Calculated properties

DD-RSH-CAM predicts that shcherbinaite (V₂O₅) has a calculated smallest direct gap of 4.614 eV. Experimentally, V2O5 (Pmmn) has a smallest direct gap of 2.3 eV (powder, diffuse reflectance).

mBEEF predicts that Ti₂NbMo₃ in R3̄m has a volume of 17 Å³ per atom.

LDA gives Ag2PtF6 in P-3m1 a mean electron effective mass of 1.06 electron masses.

GGA-PBEsol predicts that IrAlO₄ in I4₁md (external pressure of 5 GPa) has a density of states within about 0.4 eV of the Fermi level of 0.321 states/eV per atom.

DD-r²SCANH gives K₂CAs₂ in I4/mmm a calculated band gap of 2.7 eV.

HSE predicts that PdS₆Br₂ in P1̄ (under uniaxial strain of +1% in the [001] direction) (remark: doubtful: the pseudopotential, basis or grid may have caused an error) has a calculated band gap of 2.0 eV.

r²SCAN+D3(BJ)-ATM predicts that Y₃GaO₆ in R3 has a calculated band gap of 5.0 eV. In experiments on Y3GaO6 (Cmc21), the band gap is 5.49 eV (powder, UV-visible absorption).

AM05 gives Zr₃Si₃N₈ in R3 (remark: doubtful: it includes the strain energy of another functional's geometry) a formation energy of -1.1 eV per atom.

r²SCAN gives Li2ZnSn in F-43m a volume of 17 Å³ per atom. Measurements on Li2ZnSn (Fm-3m) find a volume of 18.38 Å³/atom (diffraction).

HSE predicts that CaCd₂SSe₂ in Imm2 has a density of 4.234 g/cm³, a mean distance to the nearest neighbour of 2.647 Å, a lattice constant a of 4.360 Å, a lattice constant b of 4.406 Å, a lattice constant c of 18.58 Å and a mean distance from the Ca site to its 4 nearest neighbours of 2.764 Å.

SevenNet-0+D3(BJ) (machine-learned potential) predicts that W₂MoS₂Se₂Te₂ in P3m1 (biaxially strained by +3% in the (0001) plane) has an energy relative to the unstrained cell of 24.33 meV/atom and a mean in-plane stress, positive in tension of 5.994 GPa.

TASK gives Pb₂MgZnS₄ in Pm (in the Pb₂MgZnSe₄ lattice) (remark: doubtful: a control may not isolate what it is meant to, or may not be quite as described) a mean electron effective mass of 0.65 electron masses.

HSE06+D3 predicts that CuSnO₂ in Imma (remark: not the ground state) has a volume of 17 Å³ per atom.

PET-MAD-S 1.6 (machine-learned potential) gives Ag₃AlB₈ in P6/mmm a volume of 10 Å³ per atom.

GGA-PBEsol gives HfTi₂MoC₂N₂ in P1 a calculated band gap of 0.0 eV.

r²SCAN predicts that MgZn3SeTe3 in Amm2 has a hole mass (harmonic mean over directions) of 0.300 m_e.

GGA-PBEsol predicts that MgCu2SiS2TeSe in Cc has a density of states within about 0.4 eV of the Fermi level of 0.380 states/eV per atom and an energy relative to the Cm order with 67% unlike pairs of 121.4 meV/atom.

LAK gives Ta3Sn in Pm-3n a density of states within about 0.2 eV of the Fermi level of 0.984 states/eV per atom.

PBEsol+DMFT gives Pd₂Pt₂Al in I4/mmm (under uniaxial strain of +2% in the [100] direction) a largest lasting moment of a d shell in the paramagnet of 0.019 μB, a largest instantaneous moment of a d shell of 0.692 μB and a mass enhancement of the quasiparticles of 1.006.

optB88-vdW gives V₄Se₇S in P3m1 (spin-polarized, FM) a net magnetic moment of 0.3 μB per atom.

GGA-PBEsol gives LiAuH₂S₂ in Pm (external pressure of 6 GPa) a calculated smallest direct gap of 0.929 eV.

PET-OMat-S (machine-learned potential) gives Mg₃Be₂Se₄Te in R3m a formation energy of -0.9 eV per atom.

PBEsol+DMFT predicts that Ti₃TaZn₂C₂ in P3m1 has a largest lasting moment of a d shell in the paramagnet of 0.116 μB, a largest instantaneous moment of a d shell of 1.572 μB and a mass enhancement of the quasiparticles of 1.094.

HSE gives HfO2 in P42/nmc (remark: doubtful) a hole mass (harmonic mean over directions) of 1.167 m_e.